Computed values

With TM, we obtain for Mg4RhCu3 (space group P4/mmm) a DOS near E_F (about ±0.4 eV) of 0.403 states/eV per atom.
With hybrid DFT (HSE06), we obtain for a neutral Cu vacancy (site 3 of 4) in hexagonal tricopper phosphide (calculated in a cell of 24 atoms) a DOS near E_F (about ±0.4 eV) of 0.130 states/eV per atom.
With vdW-DF3-opt2, we obtain for triclinic Sc3Pd7 (space group P-1) a DOS near E_F (about ±0.4 eV) of 0.337 states/eV per atom.
Calculations on a neutral Hf-on-Ca antisite in tetragonal Ca2HfPt7P3 (space group I-4m2) (calculated in a cell of 26 atoms) with r²SCAN+SOC yield a DOS near E_F (about ±0.4 eV) of 0.364 states/eV per atom.
With hybrid DFT (HSE06), we obtain for a Cl dopant on a Te site in trigonal NbMoSe3Te (space group P-3m1) (site fraction 1/6) a DOS near E_F (about ±0.4 eV) of 0.321 states/eV per atom.
Calculations on a Li dopant on a Ni site (next to 4 Fe, 6 Ni and 2 Pd) in tetragonal Fe2Pt2PdNi3 (space group P4mm) (site fraction 1/12) with DFT (r2SCAN) yield a DOS near E_F (about ±0.4 eV) of 0.630 states/eV per atom, a spin polarization ratio near the Fermi energy of -50.89 %, a M_tot per cell of 38.65 μ_B and a maximum spin magnetic moment on a single atom of 3.446 μ_B.
With r²SCAN+SOC, we obtain for tetragonal UFe2P2 (space group P4/nmm) a DOS near E_F (about ±0.4 eV) of 0.896 states/eV per atom, a maximum spin magnetic moment on a single atom of 0.948 μ_B and a magnitude of the largest atomic orbital magnetic moment of 0.687 μ_B.
With r²SCAN+SOC, we obtain for orthorhombic Ag2HgSnSe2Te2 (space group Fmm2) a DOS near E_F (about ±0.4 eV) of 0.105 states/eV per atom.
Experiment gives MgV2O4 (I41/amd) an ordered moment of 0.7 μB (for V, neutron diffraction). Calculations on tetragonal MgV2O4 (space group I41/amd) with vdW-DF-cx yield a DOS near E_F (about ±0.4 eV) of 0.651 states/eV per atom and a maximum spin magnetic moment on a single atom of 1.532 μ_B.
With DFT (r2SCAN), we obtain for a Mn dopant on a Ni site (next to 4 In and 8 Ni) in tetragonal Ni6InSb (space group P4/mmm) (site fraction 1/24) a DOS near E_F (about ±0.4 eV) of 0.600 states/eV per atom, a spin polarization ratio near the Fermi energy of -10.91 %, a M_tot per cell of 5.147 μ_B and a maximum spin magnetic moment on a single atom of 3.862 μ_B.
Calculations on a La dopant on an Am site in rhombohedral americium monoantimonide (space group R-3m) (site fraction 1/14) with rVV10 yield a DOS near E_F (about ±0.4 eV) of 2.079 states/eV per atom, a spin polarization ratio near the Fermi energy of 6.45 %, a M_tot per cell of 6.238 μ_B and a maximum spin magnetic moment on a single atom of 6.238 μ_B.
With DFT (r2SCAN), we obtain for orthorhombic NbCoSi (space group Pnma) a DOS near E_F (about ±0.4 eV) of 0.457 states/eV per atom.
With DFT (r2SCAN), we obtain for a neutral Hf-on-Zn antisite in tetragonal HfPt9Zn2 (space group P4/mmm) (calculated in a cell of 24 atoms) a DOS near E_F (about ±0.4 eV) of 0.574 states/eV per atom.
With r²SCAN+D3(BJ)-ATM+SOC, we obtain for orthorhombic Ru3PtAl4 (space group Pmmm) a DOS near E_F (about ±0.4 eV) of 0.499 states/eV per atom.
With r²SCAN+D3(BJ), we obtain for monoclinic WMo2ReS8 (space group Cm) a DOS near E_F (about ±0.4 eV) of 0.423 states/eV per atom.
With DFT-PBEsol, we obtain for a neutral Ge vacancy (site 1 of 2) in orthorhombic La5Ge2Te (space group Fmmm) (calculated in a cell of 32 atoms) a DOS near E_F (about ±0.4 eV) of 1.204 states/eV per atom.
Calculations on V2W3N5 (space group P-6m2) with hybrid DFT (HSE06) yield a DOS near E_F (about ±0.4 eV) of 0.318 states/eV per atom.
Calculations on orthorhombic Fe3Ni3Pd2 (space group Cmmm) with optPBE-vdW yield a DOS near E_F (about ±0.4 eV) of 0.859 states/eV per atom, a spin polarization ratio near the Fermi energy of -57.03 % and a maximum spin magnetic moment on a single atom of 2.830 μ_B.
With MS0, we obtain for tetragonal TiNb2 (space group I4/mmm) a DOS near E_F (about ±0.4 eV) of 1.546 states/eV per atom.
With DFT (r2SCAN), we obtain for Cd substituting for In in PdAu3In (space group C2/c) (1 in 6) a DOS near E_F (about ±0.4 eV) of 0.279 states/eV per atom.
With r²SCAN+rVV10, we obtain for orthorhombic La2Rh3Co2B4 (space group Fmmm) a DOS near E_F (about ±0.4 eV) of 0.371 states/eV per atom.
With DFT (r2SCAN), we obtain for a Nb dopant on an Al site (site 3 of 3) in hexagonal WAl5 (space group P6322) (site fraction 1/30) a DOS near E_F (about ±0.4 eV) of 0.244 states/eV per atom.
With HSEsol, we obtain for tetragonal MnCo2Al (space group P4/mmm) a DOS near E_F (about ±0.4 eV) of 0.550 states/eV per atom, a spin polarization ratio near the Fermi energy of -33.61 % and a maximum spin magnetic moment on a single atom of 3.548 μ_B.
With HISS, we obtain for trigonal Pd2SnSe3 (space group P-3m1) a DOS near E_F (about ±0.4 eV) of 0.412 states/eV per atom.